Calculated properties

According to r2SCAN, Ru3Rh2Pt (space group P3m1) has an a-axis length of 2.693 Å, a lattice parameter c of 13.26 Å, a density ρ of 14.03 g/cm³ and an average nearest-neighbour interatomic distance of 2.652 Å.
According to r2SCAN, IrAl6Si2 (space group P-62m, no. 189) has an a-axis length of 6.665 Å, a lattice parameter c of 3.724 Å, a density ρ of 4.756 g/cm³ and an average nearest-neighbour interatomic distance of 2.530 Å.
According to PBEsol, Cr2AlB2 (space group Cmmm, no. 65) has an a-axis length of 2.902 Å, a unit cell dimension b of 10.97 Å, a lattice parameter c of 2.902 Å, a density ρ of 5.484 g/cm³, an average nearest-neighbour interatomic distance of 2.009 Å and a Cr–neighbour distance averaged over the 6 closest atoms of 2.152 Å. Experiment gives Cr2AlB2 (Cmmm) a = 2.939, b = 11.06, c = 2.971 Å (powder X-ray diffraction, on the paper's own axes).
At the HSE06 level, Ga6AlAsSb6 (space group Imm2) (+1% uniaxial strain along [100]) shows an a-axis length of 4.339 Å, a unit cell dimension b of 30.08 Å, a lattice parameter c of 6.046 Å, a density ρ of 5.264 g/cm³, an average nearest-neighbour interatomic distance of 2.608 Å and a minimum first-shell coordination distance d_min of Al of 2.548 Å.
According to r2SCAN, Au3InSb2 (space group I4/mmm) has an a-axis length of 3.983 Å, a lattice parameter c of 17.50 Å, a density ρ of 11.36 g/cm³ and an average nearest-neighbour interatomic distance of 2.782 Å.
At the r2SCAN level, Ti4Pd (space group I4/mmm, no. 139) shows an a-axis length of 3.093 Å, a lattice parameter c of 17.21 Å, a density ρ of 6.010 g/cm³ and an average nearest-neighbour interatomic distance of 2.754 Å.
According to r2SCAN, ordered Ge0.4Si0.6 (space group Imma, no. 74) has an a-axis length of 3.909 Å, a unit cell dimension b of 3.911 Å, a lattice parameter c of 27.56 Å, a density ρ of 3.618 g/cm³ and an average nearest-neighbour interatomic distance of 2.378 Å.
According to r2SCAN, Ge (germanium) (space group R-3m, no. 166) has an a-axis length of 3.734 Å, a lattice parameter c of 9.567 Å, a density ρ of 6.265 g/cm³, an average nearest-neighbour interatomic distance of 2.681 Å and a Ge–neighbour distance averaged over the 3 closest atoms of 2.681 Å. As measured, Ge (α, Fd-3m) has a density of 5.32 g/cm³.
According to HSE06, Cd5ZnSe4Te2 (space group Cm, no. 8) has an a-axis length of 16.23 Å, a unit cell dimension b of 4.393 Å, a lattice parameter c of 10.47 Å, a density ρ of 5.528 g/cm³, an average nearest-neighbour interatomic distance of 2.632 Å and an angle β between the conventional lattice vectors a and c of 105.3 deg.
At the r2SCAN level, InGaAlAs3 (space group Cm, no. 8) shows an a-axis length of 13.63 Å, a unit cell dimension b of 4.107 Å, a lattice parameter c of 5.820 Å, a density ρ of 4.918 g/cm³, an average nearest-neighbour interatomic distance of 2.481 Å and an angle β between the conventional lattice vectors a and c of 115.2 deg.
According to r2SCAN, CoGa2Al6 (space group P-62m, no. 189) has an a-axis length of 6.833 Å, a lattice parameter c of 3.467 Å, a density ρ of 4.267 g/cm³ and an average nearest-neighbour interatomic distance of 2.484 Å.
According to PBEsol, NbSe2 (niobium diselenide) (space group P42/mnm, no. 136) (at a pressure of 2.5 GPa) has an a-axis length of 6.279 Å, a lattice parameter c of 3.372 Å, a density ρ of 6.267 g/cm³, an average nearest-neighbour interatomic distance of 2.516 Å and an average of the 3 shortest interatomic distances from the Se site of 2.535 Å. In the lab, NbSe2 (P63/mmc) at ambient pressure shows a density of 6.3 g/cm³.